| Compound | Space group | Case | Functional | Remark | Result | experiment |
|---|---|---|---|---|---|---|
| BaSrNi2Si2 | P4mm | on the lattice of BaCaNi2Si2 | rev-vdW-DF2 | - | calculated VBM–CBM gap 0.0 eV | - |
| K6Zn3O | No. 12 | in the K6Hg3O lattice | DFT (PBEsol) | without LO-TO splitting | highest-frequency Γ mode without LO–TO splitting 271 cm-1 | - |
| Pt3Ag | Cmmm | - | optB88-vdW | - | electronic DOS in a window of about ±0.4 eV centered on the Fermi energy 0.909 states/eV per atom | - |
| Zr2TiVN4 | No. 156 | in the Zr2TiNbN4 lattice | WC | - | electronic DOS in a window of about ±0.2 eV centered on the Fermi energy 0.569 states/eV per atom | - |
| Ga5As4Sb | No. 119 | - | PET-OMAD-S (machine-learned potential) | - | G_Hill 35.50 GPa; E_VRH 88.70 GPa; c11 113.2 GPa; c12 20.91 GPa; c13 42.85 GPa; c33 90.83 GPa | - |
| MgZnTe2 | No. 122 | - | PET-OMAD-S (machine-learned potential) | without LO-TO splitting | highest-frequency Γ mode without LO–TO splitting 254 cm-1 | - |
| Y2Cu2TeS3 | No. 8 | - | hybrid DFT (HSE06) | - | calculated VBM–CBM gap 1.3 eV | - |
| CaNi2InZn2 | No. 164 | - | hybrid DFT (HSE06) | - | volume per atom 18 Å³ per atom | - |
| Cd4ZnSeTe4 | I-4m2 | -2.25% biaxial strain in the (001) plane | DFT (PBEsol) | - | volume per atom 31 Å³ per atom | - |
| Ag2PbCdCl6 | R3 | - | MACE-MPA-0 (machine-learned potential) | - | E_f -1.0 eV atom⁻¹ | - |
| TaTi2Ru3 | No. 123 | - | SCAN | - | electronic DOS in a window of about ±0.2 eV centered on the Fermi energy 0.626 states/eV per atom | - |
| Ga3P2Sb | No. 119 | at p = 1.5 GPa | DFT (r2SCAN) | without LO-TO splitting | highest-frequency Γ mode without LO–TO splitting 360 cm-1 | Ga3P2Sb (alloy, F-43m): highest zone-centre phonon = 335 cm⁻¹ (film, Raman scattering) |
| PbWF6 | No. 225 | - | DFT-LDA | doubtful: the average over energy may be far from the value at the Fermi level itself, and can even change the other way | electronic DOS in a window of about ±0.2 eV centered on the Fermi energy 1.888 states/eV per atom | - |
| SnCoGe | No. 216 | - | DFT (r2SCAN) | - | isotropic Poisson ratio (VRH) 0.364; longitudinal wave velocity of the polycrystalline aggregate 4.529 km/s; transverse wave speed cT in a polycrystalline solid 2.093 km/s; elastic-constant Debye temperature TD 272.8 K | - |
| Mg4Al | No. 87 | - | DFT-LDA | - | electronic DOS in a window of about ±0.2 eV centered on the Fermi energy 0.406 states/eV per atom | - |
| SiGe3S8 | No. 121 | - | rVV10 | - | E_f -0.5 eV atom⁻¹ | - |
| MgO | No. 166 | - | PET-MAD-S 1.6 (machine-learned potential) | - | volume per atom 9 Å³ per atom | MgO (Fm-3m): volume = 9.35 Å³/atom (300 K, diffraction) |
| Ti2SnO6 | No. 46 | - | DFT (r2SCAN) | - | density ρ 3.128 g cm⁻³; mean nearest-neighbor separation 1.820 Å; lattice parameter a 10.22 Å; lattice parameter c 12.15 Å; Ti-site bond length averaged over the 4 nearest neighbours 1.809 Å | - |
| Co2Si | No. 225 | (001)-plane biaxial strain: -2% | r2SCAN+rVV10 | - | net magnetization 0.3 μB per atom | - |
| HgMg3STe3 | No. 156 | - | DFT-LDA | without LO-TO splitting | highest-frequency Γ mode without LO–TO splitting 370 cm-1 | - |
| ScTaO4 | No. 109 | - | DFT (PBEsol) | - | long-wavelength refractive index n∞ averaged over polarisation directions 2.296; Δn (ne − no) 0.085 | - |
| ZrSi2C3 | Imm2 | +3% uniaxial strain along [010] | hybrid DFT (HSE06) | without LO-TO splitting | highest-frequency Γ mode without LO–TO splitting 813 cm-1 | - |
| Zn2Cd3S3Te2 | No. 5 | - | PET-OMAD-S (machine-learned potential) | - | G_Hill 20.22 GPa; E_VRH 54.00 GPa; highest Gamma-point phonon wavenumber of the calculated cell 292.2 cm-1; ΔE_mix vs. C2 Zn5S3Te2 and C2 Cd5S3Te2 6.279 meV atom⁻¹; isotropic Poisson ratio (VRH) 0.335; longitudinal wave velocity of the polycrystalline aggregate 3.913 km/s | - |
| Sr3Sc2Ag2O5Se2 | I4/mmm | - | DFT (r2SCAN) | - | volume per atom 17 Å³ per atom | - |